Simulation summary

[DFT-PBE] NdNiPdAl3 [P6_3/mmc]: magnetic moment per atom = 0.56 Bohr magnetons per atom
[DFT (LDA)] L10 NiPd [P4/mmm], P4/mmm order with 67% unlike pairs: magnetic moment per atom = 0.48 Bohr magnetons per atom
[PBE+U] Ag2CoSiO4 [Pc]: magnetic moment per atom = 0.38 Bohr magnetons per atom
[HSEsol] La2FeAlO6 [R-3] (remark: doubtful: the run may have ended in a false, metastable or unconverged electronic or spin state): magnetic moment per atom = 0.10 Bohr magnetons per atom
[PBE+U] Cr3Tl2Se6O18 [P1]: magnetic moment per atom = 0.14 Bohr magnetons per atom
[PBE+U] AgCdVF6 [P-31c]: magnetic moment per atom = 0.22 Bohr magnetons per atom
[DFT-r2SCAN] Cr2V4O11 [C2/m]: magnetic moment per atom = 0.59 Bohr magnetons per atom
[DFT-PBEsol] rhombohedral BiFeO3 [R3c], under biaxial strain of +2.25% in the (0001) plane, other dimensions fixed: magnetic moment per atom = 0.00 Bohr magnetons per atom [lab value: BiFeO3 (perovskite): saturation moment per atom 0.01 μB (in a saturating field, 5 K, weak ferromagnetism of canted antiferromagnet, epitaxial film, SQUID magnetometry)]
[DFT-PBEsol] Ba2RuSnO6 [Fm-3m]: magnetic moment per atom = 0.22 Bohr magnetons per atom
[DFT-PBEsol] Sc2MnSe4 [Fd-3m], uniaxial [001] strain of -1.5%: magnetic moment per atom = 0.71 Bohr magnetons per atom [lab value: unstrained Sc2MnSe4 (Fd-3m): saturation moment per atom 0.6786 μB (single crystal, in a saturating field, 0.5 K, pulsed-field magnetization to 23 T)]
[DFT-PBE] Mn2IrCu [Pmmm], uniaxial [100] strain of +2.4%: magnetic moment per atom = 0.00 Bohr magnetons per atom
[DFT-PBEsol] Fe5CoNi2B8 [Pm], +2% uniaxial strain along [100]: magnetic moment per atom = 0.24 Bohr magnetons per atom